First-principles data

Calculations on intermetallic AgIn in P3m1 ((0001) plane strained biaxially by +2.4%) with DFT (LDA) yield a computed bandgap energy of 0.00 eV. Calculations on monoclinic NaOH in P21/m (-1.5% uniaxial strain along [010]) with GW (G0W0 from PBE) yield a computed bandgap energy of 5.84 eV. Calculations on the rubidium lithium tantalum oxide RbLiTa2O6 in Pmm2 (-1% uniaxial strain parallel to [100]) with optB88-vdW yield a V/N of 12.8 A^3/atom. Calculations on LaOH in Fddd with r²SCAN+rVV10 yield a V/N of 17.3 A^3/atom. With DFT-PBE, we obtain for the hafnium tin nitride HfSn2N4 in Pm (remark: doubtful) a harmonic average of the effective mass of holes over crystal directions of 1.608 m_e. Calculations on intermetallic ThPb2 in P4/nmm with r²SCAN+SOC yield an electronic DOS in a window of about ±0.2 eV centered on the Fermi energy of 0.548 states/eV per atom. With SevenNet-0 (machine-learned potential), we obtain for SbTaO4 in I-4m2 a V/N of 15.5 A^3/atom. When SbTaO4 (Pnna) is measured, the volume is 13.37 Å³/atom (diffraction). With DFT-PBE, we obtain for the lead magnesium sulfide PbMg3S4 in R3m (P = 3 GPa) (remark: doubtful) a harmonic average of the effective mass of holes over crystal directions of 2.026 m_e. With MACE-MPA-0 (machine-learned potential), we obtain for MgIr6Ga6 in P6/mmm (at 8 GPa) a V/N of 15.5 A^3/atom. With DFT (LDA), we obtain for the tin oxide SnO2 in P3121 an ε_s of 10.3. Experiment gives SnO2 (P42/mnm) a static permittivity of 9 (ceramic). Calculations on the yttrium scandium aluminum oxide Y2ScAlO6 in P4/mmm with mBJ yield a harmonic average of the effective mass of holes over crystal directions of 1.191 m_e. Calculations on the tantalum niobium carbide TaNbC2 in P2/m with PET-OMAD-S (machine-learned potential) yield a V/N of 11.0 A^3/atom. Calculations on alpha-quartz SiO2 in P3221 (-2.4% uniaxial strain along [0001]) with DFT-PBE (remark: without LO-TO splitting) yield a highest Γ-point phonon frequency of 1131 cm⁻¹. Measurements on unstrained SiO2 (P3221) find a highest zone-centre phonon of 1157 cm⁻¹ (1.5 K, infrared reflectivity fit). With WC, we obtain for the tungsten oxide WO3 in Pm-3m an energy relative to the P4/nmm phase of 22.09 meV/atom. With DFT (LDA), we obtain for intermetallic RuAl in Pm-3m (in the NiAl lattice) an electronic DOS in a window of about ±0.2 eV centered on the Fermi energy of 0.629 states/eV per atom, a G_VRH of 175.6 GPa, a polycrystalline Young's modulus (Hill) of 457.8 GPa, an elastic constant C11 of 573.1 GPa, an elastic constant C12 of 297.3 GPa and an elastic constant C44 of 206.3 GPa. As measured, unstrained RuAl (Pm-3m) has a shear modulus of 106 GPa (polycrystal, experimental column of Table 8) and a Young's modulus of 271 GPa (polycrystal, experimental column of Table 8). With DFT-PBE, we obtain for fcc VH2 a density of 4.717 g/cm3, an average nearest-neighbor distance of 1.823 angstrom, a lattice constant a of 4.209 angstrom and a mean bond length between the V site and its 8 nearest neighbours of 1.823 angstrom. In the lab, VH2 (Fm-3m) shows a density of 4.55 g/cm³ and a = 4.275 Å (CaF2 type). With DFT-PBEsol, we obtain for the strontium yttrium palladium carbide SrYPd4C4 in F222 a density of 7.532 g/cm3, an average nearest-neighbor distance of 2.161 angstrom, a lattice constant a of 6.649 angstrom, a length of lattice vector b of 9.217 angstrom, a unit-cell parameter c of 9.358 angstrom and a mean bond length between the Pd site and its 4 nearest neighbours of 2.130 angstrom. Calculations on YNiBi in F-43m (on the lattice of YPtBi) with DFT-PBE yield a maximum local spin moment of 0.000 μ_B. With DFT (r2SCAN), we obtain for KIn2CP in P4mm ((110) plane strained biaxially by -2.25%) a V/N of 24.6 A^3/atom. Calculations on zinc-blende GaN in F-43m (+1.2% biaxial strain in the (001) plane) with GW (G0W0 from PBE) yield a computed bandgap energy of 2.76 eV. In the lab, unstrained GaN (zincblende, F-43m) shows a band gap of 3.23 eV (298 K). With DFT-PBE, we obtain for the hafnium nickel arsenide Hf5Ni9As7 in Amm2 a maximum local spin moment of 0.000 μ_B. Calculations on CaTi2SnO6 in Fm-3m with DFT-PBEsol yield a bulk modulus B_0 of 190 GPa. Calculations on the nickel cobalt silicide NiCoSi2 in P21 with DFT-PBE yield a formation energy per atom of -0.52 eV atom⁻¹. With BLYP, we obtain for the hafnium zirconium oxide HfZrO4 in Pc ((001) plane strained biaxially by -3%) (remark: doubtful) a harmonic average of the effective mass of holes over crystal directions of 1.681 m_e. Calculations on the magnesium titanium oxide MgTiO3 in R3m with LDA (VWN) yield a CBM effective mass of 0.43 m_e. With DFT (LDA), we obtain for MoVSe4 in P-6m2 (-1.5% biaxial strain in the (0001) plane) a computed bandgap energy of 0.00 eV. With TPSS, we obtain for the tin germanide Sn5Ge in Cm ((010) plane strained biaxially by +3.6%) (remark: doubtful) an electronic DOS in a window of about ±0.4 eV centered on the Fermi energy of 0.130 states/eV per atom. Calculations on the strontium bismuth niobium oxide Sr2BiNbO6 in Pmm2 with MACE-MPA-0 (machine-learned potential) (remark: without LO-TO splitting) yield a highest Γ-point phonon frequency of 701 cm⁻¹. Calculations on intermetallic RuCoNi in C2/m with DFT-PBEsol yield a V/N of 11.4 A^3/atom. Calculations on the cesium copper fluoride CsCu2F3 in Cmcm with PBE+rVV10L (remark: doubtful) yield a harmonic average of the effective mass of holes over crystal directions of 3.565 m_e. With MACE-MPA-0 (machine-learned potential), we obtain for RuNi3Si8 in R-3m an elastic constant C44 of 40.26 GPa, a ν_VRH of 0.395, a polycrystalline longitudinal elastic wave velocity v_l of 6.408 km s⁻¹, an isotropic aggregate V_S of 2.670 km s⁻¹ and a Debye temperature (elastic) of 374.2 K. Calculations on Pt3Pd2Ni2 in R3m with DFT-PBEsol yield a net spin moment of 0.39 μB per atom.